- CsRbClI (space group P4mm, #99): DFT-PBEsol Voigt–Reuss–Hill shear modulus 4.74 GPa, VRH Young's modulus 12.30 GPa, single-crystal elastic constant C11 20.27 GPa, single-crystal elastic constant C12 13.11 GPa, single-crystal elastic constant C13 4.42 GPa
- PbSiGe2 (space group Pmm2): DFT (LDA) Voigt–Reuss–Hill shear modulus 40.36 GPa, VRH Young's modulus 99.52 GPa, Poisson's ratio (Voigt–Reuss–Hill average) 0.233, polycrystalline P-wave velocity 4.251 km s⁻¹, polycrystalline transverse sound velocity 2.508 km s⁻¹, Θ_D (elastic) 284.4 K
- tin germanide SnGe7 (space group R3, #146), (0001) biaxial strain, ε = +2.4%: DFT-PBE unit cell dimension a 10.52 Å, c-axis length 5.961 Å, density ρ 5.465 g/cc, average distance from each atom to its closest neighbor 2.547 Å, d_min(Ge–first shell) 2.499 Å, maximum distance from Ge to its first-shell neighbors 2.784 Å
- lutetium aluminum oxide LuAlO3 (space group C2/m, #12): HSE06@PBE theoretical band gap 6.0 eV
- In6GaPAs6 (space group Imm2, #44): DFT (LDA) theoretical band gap 0.0 eV
- Nb6As5P (space group C2): DFT-PBE lowest optical phonon frequency at Γ (imaginary shown as negative) 113.6 cm^-1
- magnesium zinc oxide Mg6ZnO7 (space group R-3m, #166), +2% uniaxial strain parallel to [11-20]: rigid-ion Morse (force field) strain-induced change in total energy 2.920 meV atom⁻¹, uniaxial stress σ (positive in tension) 4.876 GPa
- titanium tin oxide TiSnO4 (space group Pnc2, #30): DFT-r2SCAN theoretical E_g^dir 3.494 eV
- intermetallic FeCo2Pd (space group P2/m, #10): EAM (force field) Voigt–Reuss–Hill shear modulus 53.35 GPa, VRH Young's modulus 144.6 GPa, Poisson's ratio (Voigt–Reuss–Hill average) 0.355, polycrystalline P-wave velocity 5.016 km s⁻¹, polycrystalline transverse sound velocity 2.380 km s⁻¹, Θ_D (elastic) 344.9 K
- CdPbP2 (space group R3m): PET-MAD-S 1.6 (machine-learned potential) ΔE_f 0.0 eV per atom
- SnAsSe, sheet: DFT-PBEsol theoretical E_g^dir 1.759 eV
- yttrium scandium indium nitride YSc2In3N6 (space group C2/m, #12), -0.8% uniaxial strain parallel to [010]: DFT-PBEsol unit cell dimension a 10.39 Å, unit-cell parameter b 4.596 Å, c-axis length 6.564 Å, density ρ 6.795 g/cc, average distance from each atom to its closest neighbor 2.255 Å, d_min(Y–first shell) 2.298 Å
- zinc oxide ZnO (space group F-43m, #216), -1.5% biaxial strain parallel to (111), zero out-of-plane strain: LDA+U strain-induced change in total energy 6.632 meV atom⁻¹, mean in-plane stress σ_∥ (positive = tensile) -6.188 GPa
- TaVO5 (space group I4mm), at 16 GPa: DFT-PBEsol unit cell dimension a 5.059 Å, c-axis length 8.231 Å, density ρ 4.916 g/cc, average distance from each atom to its closest neighbor 1.739 Å, d_min(Ta–first shell) 1.803 Å, maximum distance from Ta to its first-shell neighbors 1.879 Å
- Bi4S3Te3 (space group C2/m, #12), under an applied pressure of 3 GPa: DFT (LDA) theoretical band gap 0.0 eV [measured: Bi2Te1.5S1.5 (alloy, R-3m) at ambient pressure: band gap = 0.2 eV (ARPES at 10-80 K)]
- Pb6W2O10Br3Cl (space group Amm2): PET-OMat-S (machine-learned potential) volume 20 A^3/atom
- TiSiO4 (space group C2): HSEsol theoretical E_g^dir 5.519 eV
- HgCd2S2Se (space group P3m1, #156): PET-OMat-S (machine-learned potential) (remark: without LO-TO splitting) highest optical phonon frequency at Γ 265 cm^-1
- LiSbTe2 (space group Imma, #74): PET-OMat-S (machine-learned potential) ΔE_f -0.4 eV per atom
- molybdenum chromium silicide MoCrSi2 (space group P2_1, #4), (001) biaxial strain, ε = -2.4%: DFT-r2SCAN (remark: doubtful) maximum site-projected spin moment 1.796 μ_B
- lithium silver antimonide Li2AgSb (space group F-43m, #216): DFT-r2SCAN (remark: doubtful) theoretical E_g^dir 0.741 eV
- Mo2S3Se (space group P3m1, #156): PBE+D3(BJ) ΔE_f -0.9 eV per atom
- magnesium oxide MgO (space group R-3m, #166): DFT-PBEsol unit cell dimension a 2.965 Å, c-axis length 59.31 Å, density ρ 3.558 g/cc, average distance from each atom to its closest neighbor 2.105 Å, d_min(O–first shell) 2.098 Å, maximum distance from O to its first-shell neighbors 2.146 Å [measured: MgO (periclase, Fm-3m): density = 3.6 g/cm³ (specific gravity)]
- V2CO (space group R-3m, #166), (0001) biaxial strain, ε = +1%: DFT-PBEsol unit cell dimension a 2.962 Å, c-axis length 14.49 Å, density ρ 5.875 g/cc, average distance from each atom to its closest neighbor 2.047 Å, d_min(C–first shell) 1.994 Å, maximum distance from C to its first-shell neighbors 1.994 Å